{"formula": "beta-WB", "sg": "Cmcm", "xc": "PET-OMat-S (machine-learned potential)", "volume per atom [Å³ per atom]": 10.5, "experimental value": "WB (I41/amd): volume 10.27 Å³/atom (diffraction)"}
{"formula": "trigonal In3GaSe4", "sg": "P3m1", "case": "+2% (0001) biaxial strain", "xc": "PET-OMAD-S+D3(BJ) (machine-learned potential)", "volume per atom [Å³ per atom]": 27.0}
{"formula": "MoPtS4", "sg": "P-6m2", "xc": "PBE+D3(BJ)", "volume per atom [Å³ per atom]": 17.9}
{"formula": "Ti2NbVN4", "sg": "R3m", "case": "+3% biaxial strain in the (10-10) plane", "xc": "PBEsol", "volume per atom [Å³ per atom]": 9.7}
{"formula": "Na5InGe2", "sg": "P21/m", "xc": "MACE-MPA-0 (machine-learned potential)", "volume per atom [Å³ per atom]": 28.4}
{"formula": "rhombohedral CoNi3Si4", "sg": "R3", "case": "+2% uniaxial deformation along [0001]", "xc": "r2SCAN", "volume per atom [Å³ per atom]": 11.0}
{"formula": "rutile germanium dioxide", "case": "+1% (001) biaxial strain", "xc": "PET-OMat-S (machine-learned potential)", "volume per atom [Å³ per atom]": 9.9, "experimental value": "unstrained GeO2 (P42/mnm): volume 9.20 Å³/atom (diffraction)"}
{"formula": "orthorhombic In3PAs2", "sg": "C222", "xc": "r2SCAN", "volume per atom [Å³ per atom]": 27.5}
{"formula": "orthorhombic Ba2SrHf3O9", "sg": "Cmmm", "case": "at p = 5 GPa", "xc": "vdW-DF-cx", "volume per atom [Å³ per atom]": 13.9}
{"formula": "trigonal Sc2AlN3", "sg": "P-3m1", "xc": "PBE", "volume per atom [Å³ per atom]": 10.5}
{"formula": "Heusler Ni2CuSn", "xc": "PBEsol", "volume per atom [Å³ per atom]": 12.8, "experimental value": "volume 13.05 Å³/atom (diffraction)"}
{"formula": "tetragonal strontium aluminum niobate", "sg": "P4/mmm", "xc": "PBE", "volume per atom [Å³ per atom]": 12.3}
{"formula": "zinc-blende TaN", "sg": "F-43m", "xc": "LDA", "remark": "doubtful", "volume per atom [Å³ per atom]": 12.8, "experimental value": "TaN (P6/mmm): volume 11.31 Å³/atom (diffraction)"}
{"formula": "orthorhombic Au3PdCu4Sn4", "sg": "Amm2", "case": "-2.25% uniaxial deformation along [100]", "xc": "PBE", "volume per atom [Å³ per atom]": 18.2}
{"formula": "monoclinic TaW3Mo3", "sg": "Cm", "case": "-0.5% (001) biaxial strain", "xc": "PBE", "volume per atom [Å³ per atom]": 16.1}
{"formula": "trigonal Ga2Al4N3Sb3", "sg": "P3m1", "case": "at p = 2 GPa", "xc": "rVV10", "volume per atom [Å³ per atom]": 17.9}
{"formula": "B2 ZrCu", "xc": "PBEsol", "volume per atom [Å³ per atom]": 16.8}
{"formula": "orthorhombic barium titanate", "sg": "Amm2", "xc": "PBEsol", "volume per atom [Å³ per atom]": 12.7, "experimental value": "volume 12.87 Å³/atom (diffraction)"}
{"formula": "orthorhombic AuTe2I", "sg": "Pmma", "case": "-1.2% (001) biaxial strain", "xc": "PET-OMat-S (machine-learned potential)", "volume per atom [Å³ per atom]": 31.8, "experimental value": "unstrained AuTe2I (Pmma): volume 30.24 Å³/atom (diffraction)"}
{"formula": "cubic Sr2HfSnO6", "sg": "Fm-3m", "xc": "PBEsol", "volume per atom [Å³ per atom]": 13.6}
{"formula": "orthorhombic CsTiOSe", "sg": "Pmm2", "xc": "MACE-MPA-0 (machine-learned potential)", "remark": "doubtful: it relaxed to a cell whose proportions differ from the given one's by over 8%", "volume per atom [Å³ per atom]": 28.4}
{"formula": "orthorhombic CoRhNi2Cu2", "sg": "Pmm2", "xc": "PBEsol", "volume per atom [Å³ per atom]": 11.3}
{"formula": "bcc silver", "xc": "rev-vdW-DF2", "volume per atom [Å³ per atom]": 17.6, "experimental value": "Ag (Fm-3m): volume 17.05 Å³/atom (293 K, diffraction)"}
{"formula": "trigonal AlGa2P3", "sg": "P3m1", "xc": "MACE-MPA-0 (machine-learned potential)", "volume per atom [Å³ per atom]": 20.8}
{"formula": "Sc2InGaN4", "sg": "Fmmm", "xc": "PET-OMAD-S (machine-learned potential)", "volume per atom [Å³ per atom]": 11.1}
{"formula": "trigonal Ga8Se7S", "sg": "P3m1", "case": "at p = 1.5 GPa", "xc": "PET-OMAD-S+D3(BJ) (machine-learned potential)", "volume per atom [Å³ per atom]": 21.7}
{"formula": "orthorhombic zirconium monosilicide", "sg": "Cmmm", "xc": "PBEsol", "volume per atom [Å³ per atom]": 17.5, "experimental value": "ZrSi (Cmcm): volume 17.49 Å³/atom (diffraction)"}
{"formula": "tetragonal Cu3Te2", "sg": "P4mm", "case": "+1.5% (001) biaxial strain", "xc": "PBEsol", "volume per atom [Å³ per atom]": 19.1}
{"formula": "hexagonal Y3Ni13B2", "sg": "P6/mmm", "case": "+1.5% (0001) biaxial strain", "xc": "PBEsol", "volume per atom [Å³ per atom]": 12.6}
{"formula": "cubic Hf4Sn3Ge", "sg": "P-43m", "xc": "MACE-MPA-0 (machine-learned potential)", "volume per atom [Å³ per atom]": 32.7}
{"formula": "CdHgTe2", "sg": "P3m1", "xc": "TPSS", "volume per atom [Å³ per atom]": 36.4}
{"formula": "BAlP2", "sg": "R3m", "xc": "PET-OMat-S (machine-learned potential)", "volume per atom [Å³ per atom]": 16.2}